Formula; Space group; System; Theory; Remark; Result; measured
monoclinic Nb1 O4 Sb1; P2_1/c, monoclinic; started as P21/c; DFT-PBEsol; without LO-TO splitting; highest-frequency Γ mode without LO–TO splitting 860 cm-1; -
face-centered cubic Ir; -; at 12 GPa; DFT-PBE; -; mean atomic volume 14.0 Å3/atom; Ir (Fm-3m) at ambient pressure: volume = 14.15 Å³/atom (diffraction)
orthorhombic Ga; Cmce, orthorhombic; -; DFT (LDA); -; density of states within about 0.2 eV of the Fermi energy 0.228 states/eV per atom; -
hexagonal Co3 Ge2 Si1 Ti3; P-6, hexagonal; -; DFT-r2SCAN; -; mean atomic volume 13.2 Å3/atom; -